With PET-OMat-S (machine-learned potential), we obtain for Sn2Ge5C (P3m1) (remark: without LO-TO splitting) a top zone-centre optical mode of 509 cm⁻¹.
Calculations on ThP2C (R-3m) with r²SCAN (remark: without LO-TO splitting) yield a top zone-centre optical mode of 1132 cm⁻¹.
Calculations on MgGeN2 (P3m1) with PET-OMat-S (machine-learned potential) (remark: without LO-TO splitting) yield a top zone-centre optical mode of 787 cm⁻¹.
With PBEsol, we obtain for Pb2CaPSb (P3m1) (remark: without LO-TO splitting) a top zone-centre optical mode of 236 cm⁻¹.
Calculations on Ge3Br2I4 (P-3m1) with LDA (remark: without LO-TO splitting) yield a top zone-centre optical mode of 200 cm⁻¹.
With SevenNet-l3i5+D3(BJ) (machine-learned potential), we obtain for WZ AlAs (remark: without LO-TO splitting) a top zone-centre optical mode of 363 cm⁻¹. As measured, AlAs (zinc blende, F-43m) has a highest zone-centre phonon of 363 cm⁻¹ (Raman).
Calculations on Au4InBi (R3) (-3% uniaxial strain along [0001]) with PET-MAD-S 1.6 (machine-learned potential) (remark: without LO-TO splitting) yield a top zone-centre optical mode of 172 cm⁻¹.
With Vashishta (force field), we obtain for high quartz (SiO2) (+1.5% biaxial strain in the (10-10) plane) (remark: without LO-TO splitting) a top zone-centre optical mode of 576 cm⁻¹. As measured, unstrained SiO2 (rutile (stishovite), P42/mnm) has a highest zone-centre phonon of 967 cm⁻¹ (Raman scattering).
With PBE+D3(BJ), we obtain for GaSbSe2Te (R3m) (remark: without LO-TO splitting) a top zone-centre optical mode of 205 cm⁻¹.
Calculations on MgCdAsCl (P-6m2) with PW91 (remark: without LO-TO splitting) yield a top zone-centre optical mode of 223 cm⁻¹.
With CHGNet 0.3.0 (machine-learned potential), we obtain for a 2D form of Al2SeS (remark: without LO-TO splitting) a top zone-centre optical mode of 404 cm⁻¹.
Calculations on hcp Ru (P63/mmc) (+2% biaxial strain in the (0001) plane, other dimensions held) with CHGNet 0.3.0 (machine-learned potential) (remark: without LO-TO splitting) yield a top zone-centre optical mode of 127 cm⁻¹.
Calculations on WZnSr2O6 (Fm-3m) (at 2 GPa) with PET-OMat-S (machine-learned potential) (remark: without LO-TO splitting) yield a top zone-centre optical mode of 843 cm⁻¹. In experiments on WZnSr2O6 (P21/c) at ambient pressure, the highest zone-centre phonon is 855 cm⁻¹ (powder, Raman).
With SevenNet-0 (machine-learned potential), we obtain for CdCaLi4Si2 (R-3m) (remark: without LO-TO splitting) a top zone-centre optical mode of 379 cm⁻¹.
With PET-OMAD-S (machine-learned potential), we obtain for Li2Ba2Cd3Sn3 (Cm) (remark: without LO-TO splitting) a top zone-centre optical mode of 392 cm⁻¹.
With PET-OMat-S (machine-learned potential), we obtain for Cd6S3SeTe2 (P3m1) (remark: without LO-TO splitting) a top zone-centre optical mode of 269 cm⁻¹.
Calculations on CaCNAs (R3m) with PBEsol (remark: without LO-TO splitting) yield a top zone-centre optical mode of 1790 cm⁻¹.
With PET-OMAD-S (machine-learned potential), we obtain for CuAg3I4 (R-3m) (remark: without LO-TO splitting) a top zone-centre optical mode of 115 cm⁻¹.
With PET-OMat-S (machine-learned potential), we obtain for Zr3HfSi4 (Pm) (remark: without LO-TO splitting) a top zone-centre optical mode of 384 cm⁻¹.
Calculations on TiN (Fm-3m) (on the lattice of HfN) with PBE (remark: without LO-TO splitting) yield a top zone-centre optical mode of 293 cm⁻¹.
With AM05, we obtain for Sc2MgC2 (P-6m2) (-0.5% biaxial strain in the (0001) plane) (remark: without LO-TO splitting) a top zone-centre optical mode of 607 cm⁻¹.
With PBE, we obtain for CuAu-I ordered InGaAs2 (P-4m2) (-1.5% uniaxial strain along [110]) (remark: without LO-TO splitting) a top zone-centre optical mode of 233 cm⁻¹.
Calculations on TiIn2MgS6 (R3) with PBEsol (remark: without LO-TO splitting) yield a top zone-centre optical mode of 343 cm⁻¹.
With PET-MAD-S 1.6 (machine-learned potential), we obtain for Sr2NaSiI (P4mm) (+6.75% shear strain between [100] and [001]) (remark: without LO-TO splitting) a top zone-centre optical mode of 277 cm⁻¹.
Calculations on GeZr2O6 (Immm) with MACE-MPA-0 (machine-learned potential) (remark: without LO-TO splitting) yield a top zone-centre optical mode of 607 cm⁻¹.
Calculations on rhombohedral GaLaO3 (+1.5% biaxial strain in the (0001) plane) with PBE (remark: without LO-TO splitting) yield a top zone-centre optical mode of 638 cm⁻¹.
Calculations on SiSn (F-43m) with GFN1-xTB (tight binding) (remark: without LO-TO splitting) yield a top zone-centre optical mode of 359 cm⁻¹.
With Stillinger-Weber (force field), we obtain for Zn5Hg3Te8 (P3m1) (remark: without LO-TO splitting) a top zone-centre optical mode of 272 cm⁻¹.
Calculations on NbSc3N4 (Pm-3m) (on the lattice of HfSc3N4) with PET-OMAD-S (machine-learned potential) (remark: without LO-TO splitting) yield a top zone-centre optical mode of 521 cm⁻¹.
Calculations on PbZn2PAs (P4mm) with PET-OMAD-S (machine-learned potential) (remark: without LO-TO splitting) yield a top zone-centre optical mode of 227 cm⁻¹.
Calculations on GaIn3Se3S (P3m1) (+0.8% biaxial strain in the (0001) plane) with PBE+D3(BJ) (remark: without LO-TO splitting) yield a top zone-centre optical mode of 272 cm⁻¹.
Calculations on TlYO3 (R32) with SevenNet-0 (machine-learned potential) (remark: without LO-TO splitting) yield a top zone-centre optical mode of 519 cm⁻¹.